MgYCuAsP in P3m1, 2 + 2 superlattice; PBEsol; formation energy per atom: -0.88 eV per atom
Cu<sub>3</sub>Ru<sub>3</sub>Ir<sub>2</sub> intermetallic in P-6m2, hexagonal, superlattice with 1/1 periodicity; PET-OMAD-S (machine-learned potential); modulus of rigidity (Hill average): 94.13 GPa; VRH-averaged elastic modulus E: 252.2 GPa; Γ-point frequency of the computational cell's topmost phonon branch: 255.2 cm-1; polycrystalline Poisson's ratio ν (Hill average): 0.340; aggregate compressional wave velocity V<sub>P</sub>: 5.245 km/s; shear sound speed (polycrystalline): 2.585 km/s
Pt<sub>2</sub>Al intermetallic in I4/mmm, tetragonal; PBEsol; C33: 279.9 GPa; C44: 78.89 GPa; polycrystalline Poisson's ratio ν (Hill average): 0.360; aggregate compressional wave velocity V<sub>P</sub>: 4.480 km/s; shear sound speed (polycrystalline): 2.096 km/s; Debye temperature from elastic constants: 288.7 K
sodium rhodium selenide NaRhSe<sub>2</sub> in R-3m, rhombohedral; RPA@r2SCAN; formation energy per atom: -0.82 eV per atom
ordered Cd<sub>0.5</sub>Hg<sub>0.5</sub>Te in P4/nmm, tetragonal, superlattice with 4/4 periodicity; r2SCAN; N(E) within ~0.4 eV of E<sub>F</sub>: 0.480 states/eV per atom
NiGe2 in Fm-3m; SevenNet-0 (machine-learned potential); polycrystalline Poisson's ratio ν (Hill average): 0.419; aggregate compressional wave velocity V<sub>P</sub>: 4.160 km/s; shear sound speed (polycrystalline): 1.556 km/s; Debye temperature from elastic constants: 209.4 K
Fe2Pt3Ni in P4/mmm; EAM (force field); C44: 87.82 GPa; polycrystalline Poisson's ratio ν (Hill average): 0.379; aggregate compressional wave velocity V<sub>P</sub>: 4.183 km/s; shear sound speed (polycrystalline): 1.845 km/s; Debye temperature from elastic constants: 265.4 K
Pb2SeS in R-3m, 1 + 1 superlattice; HSE06; formation energy per atom: -0.58 eV per atom
strontium cerium zirconium nitride Sr<sub>2</sub>CeZrN<sub>4</sub> in P2/c, monoclinic, superlattice with 2/2 periodicity; PBEsol; formation energy per atom: -1.35 eV per atom
NaLiPbGeBr<sub>3</sub>Cl<sub>3</sub> in R3, rhombohedral, superlattice with 2/2 periodicity; r2SCAN; volume: 29.2 A^3/atom
WFePt<sub>2</sub> intermetallic in P4/mmm, tetragonal; EAM (force field); compression modulus: 197 GPa
ordered PbSnTe<sub>0.5</sub>S<sub>0.5</sub>Se in Cm, monoclinic, superlattice with 1/1 periodicity; optB88-vdW; conduction-band effective mass: 0.21 m0
ordered AgIn<sub>0.5</sub>Ga<sub>0.5</sub>O<sub>2</sub> in P2/m, monoclinic, superlattice with 1/1 periodicity; SevenNet-l3i5 (machine-learned potential); modulus of rigidity (Hill average): 33.02 GPa; VRH-averaged elastic modulus E: 90.59 GPa; polycrystalline Poisson's ratio ν (Hill average): 0.372; aggregate compressional wave velocity V<sub>P</sub>: 4.846 km/s; shear sound speed (polycrystalline): 2.188 km/s; Debye temperature from elastic constants: 305.0 K
nickel antimonide Ni<sub>3</sub>Sb in P6<sub>3</sub>/mmc, hexagonal; HSE06; calculated electronic band gap: 0.00 eV
2H-ZnS; LDA; conduction-band effective mass: 0.16 m0 [expt.: electron mass = 0.28 m_e (experimental value quoted from Madelung's 1992 compilation)]
CoIrAl2 in P4/mmm, 3 + 3 superlattice; PBEsol; magnetization M: 0.06 μB/atom
ordered ZnPbP<sub>0.5</sub>Sb<sub>0.5</sub>Bi in P1, triclinic; PBEsol; N(E) within ~0.4 eV of E<sub>F</sub>: 0.246 states/eV per atom
Ca<sub>4</sub>CdSnPb intermetallic in R-3m, rhombohedral, superlattice with 2/2 periodicity; OFR2 (remark: doubtful: it includes the strain energy of another functional's geometry); formation energy per atom: -0.58 eV per atom
TaNb<sub>2</sub>WGa<sub>2</sub> intermetallic in P4mm, tetragonal, superlattice with 1/1 periodicity; PBEsol+SOC (remark: doubtful: it includes the strain energy of another functional's geometry); formation energy per atom: -0.12 eV per atom
K<sub>2</sub>Na<sub>2</sub>PoTe in P4mm, tetragonal, superlattice with 1/1 periodicity; sX-LDA; calculated electronic band gap: 1.73 eV
Zr<sub>3</sub>SiB in Cmcm, orthorhombic; PET-OMat-S (machine-learned potential); modulus of rigidity (Hill average): 66.01 GPa; VRH-averaged elastic modulus E: 169.0 GPa; Γ-point frequency of the computational cell's topmost phonon branch: 552.2 cm-1; polycrystalline Poisson's ratio ν (Hill average): 0.280; aggregate compressional wave velocity V<sub>P</sub>: 6.120 km/s; shear sound speed (polycrystalline): 3.382 km/s
Sb<sub>2</sub>S<sub>2</sub>Te, nanosheet, two monolayers in the same orientation, sulfur above sulfur; rev-vdW-DF2; bilayer binding energy: 0.172 J/m²
ordered LaAuAl<sub>0.5</sub>In<sub>0.5</sub>Ga<sub>2</sub> in Pmm2, orthorhombic, superlattice with 1/1 periodicity; MACE-MPA-0 (machine-learned potential); modulus of rigidity (Hill average): 32.99 GPa; VRH-averaged elastic modulus E: 86.24 GPa; polycrystalline Poisson's ratio ν (Hill average): 0.307; aggregate compressional wave velocity V<sub>P</sub>: 3.779 km/s; shear sound speed (polycrystalline): 1.994 km/s; Debye temperature from elastic constants: 237.3 K
Co<sub>2</sub>Ir<sub>2</sub>Rh intermetallic in P4/m, tetragonal, superlattice with 1/1 periodicity; PET-OMat-S (machine-learned potential); modulus of rigidity (Hill average): 141.9 GPa; VRH-averaged elastic modulus E: 347.1 GPa; polycrystalline Poisson's ratio ν (Hill average): 0.223; aggregate compressional wave velocity V<sub>P</sub>: 5.072 km/s; shear sound speed (polycrystalline): 3.028 km/s; Debye temperature from elastic constants: 424.5 K
Tm2PdPtSb2 in P-4m2, 1 + 1 superlattice; HSE12 (remark: doubtful: the cells may be in different spin or electronic states, so their differences needn't come from the stated change); calculated electronic band gap: 0.46 eV
TaCo3 in I4/mmm; PBEsol; lattice parameter along the a axis: 3.606 Å; lattice constant c: 14.37 Å; density ρ: 12.71 g/cm^3; average distance from each atom to its closest neighbor: 2.538 Å; average nearest-neighbor distance around Ta (CN = 12): 2.547 Å [expt.: TaCo3 (α, Cu3Au type, Pm-3m): density = 12.25 g/cm³ (X-ray density, metastable phase, X-ray diffraction)]
nickel platinum germanide NiPtGe<sub>4</sub> in P2<sub>1</sub>2<sub>1</sub>2, orthorhombic, superlattice with 2/2 periodicity; PBEsol; N(E) within ~0.4 eV of E<sub>F</sub>: 0.374 states/eV per atom; modulus of rigidity (Hill average): 53.78 GPa; VRH-averaged elastic modulus E: 141.3 GPa; polycrystalline Poisson's ratio ν (Hill average): 0.314; aggregate compressional wave velocity V<sub>P</sub>: 4.636 km/s; shear sound speed (polycrystalline): 2.416 km/s
IrGeP in Pmn2<sub>1</sub>, orthorhombic; r2SCAN; lattice parameter along the a axis: 2.906 Å; b: 5.390 Å; lattice constant c: 6.105 Å; density ρ: 10.27 g/cm^3; average distance from each atom to its closest neighbor: 2.360 Å; average nearest-neighbor distance around Ge (CN = 6): 2.631 Å
ordered Cd<sub>0.5</sub>Hg<sub>0.5</sub>Se<sub>0.25</sub>Te<sub>0.75</sub> in P3m1, trigonal, superlattice with 2/2 periodicity; SevenNet-l3i5+D3(BJ) (machine-learned potential); C44: 8.95 GPa; Γ-point frequency of the computational cell's topmost phonon branch: 156.4 cm-1; polycrystalline Poisson's ratio ν (Hill average): 0.385; aggregate compressional wave velocity V<sub>P</sub>: 2.788 km/s; shear sound speed (polycrystalline): 1.207 km/s; Debye temperature from elastic constants: 125.9 K
Ba<sub>2</sub>OTe in P4/nmm, tetragonal; HSE06; volume: 32.1 A^3/atom [expt.: volume = 31.49 Å³/atom (200 K, diffraction)]
ordered Ba<sub>0.5</sub>Sr<sub>0.5</sub>AuP in Pmm2, orthorhombic, superlattice with 2/2 periodicity; SevenNet-l3i5 (machine-learned potential); volume: 25.3 A^3/atom
PdAu intermetallic in R-3m, rhombohedral, superlattice with 4/4 periodicity; r2SCAN; N(E) within ~0.4 eV of E<sub>F</sub>: 0.775 states/eV per atom